HfPd (Cmcm): calculated and measured properties

Formation energy. Calculations give -0.672 eV/atom with RPA@r²SCAN, -0.684 eV/atom with r2SCAN, -0.676 eV/atom with PET-OMat-S (machine-learned potential), -0.686 eV/atom with r²SCAN+rVV10, -0.606 eV/atom with BEEF-vdW, -0.677 eV/atom with AM05, -0.698 eV/atom with PET-MAD-S 1.6 (machine-learned potential), -0.689 eV/atom with WC, -0.663 eV/atom with PBE, -0.69 eV/atom with r²SCAN+SOC, -0.79 eV/atom with HSE06 and -0.677 eV/atom with PBEsol. Experiment gives -134.8 kJ/mol, or -0.6986 eV/atom (formation enthalpy, high-temperature mixing calorimetry at 1400 K).